DFT results

At the GGA-PBEsol level, NaCaMgInBr6 [R3] shows a theoretical band gap E_g of 3.05 eV. According to HSE, HfSrN2 [P4/nmm] has a theoretical band gap E_g of 2.23 eV. According to DD-r2SCANH, Al4SiGe3P4 [Cm] has a theoretical band gap E_g of 1.42 eV. At the PBEsol0 level, Pb2SeTe [Pmm2] shows a theoretical band gap E_g of 1.47 eV. When PbSe0.5Te0.5 (alloy, Fm-3m) is measured, the band gap is 0.3 eV (300 K, optical gap). According to HSE, NiNbGe [P4/nmm] has a theoretical band gap E_g of 0.00 eV. According to GAM, TaLaCa2O6 [R-3] (on the lattice of Sr2LaTaO6) has a theoretical band gap E_g of 3.41 eV. At the rVV10 level, TaMnTe4 [P2/m] shows a theoretical band gap E_g of 0.00 eV. At the HSE level, RbBe2BO3F2 [R32] shows a theoretical band gap E_g of 7.73 eV. Experiment gives it an optical gap of 8.18 eV (UV absorption edge). According to r2SCAN+D3(BJ), PtSnZrS6 [Cm] has a theoretical band gap E_g of 1.38 eV. At the PBEsol+SOC level, NbTaV [P3m1] (on the lattice of TiTaNb) shows a theoretical band gap E_g of 0.00 eV. According to DSH, gallium tantalate [F-43m] has a theoretical band gap E_g of 9.33 eV. Measurements on GaTaO4 (P2/c) find a band gap of 4.61 eV (powder, diffuse reflectance). At the r²SCAN level, BiMgKCl6 [P312] shows a theoretical band gap E_g of 4.38 eV. According to HSE, Ba2Zn [I4/mcm] has a theoretical band gap E_g of 0.00 eV. According to HSE, Y2SSe2 [Immm] (on the lattice of Sc2SSe2) has a theoretical band gap E_g of 1.11 eV. At the DD-RSH-CAM level, KIrSe2 [P-3m1] shows a theoretical band gap E_g of 2.15 eV. According to HSE, Sn3Ge3SeSTe4 [Cm] has a theoretical band gap E_g of 0.46 eV.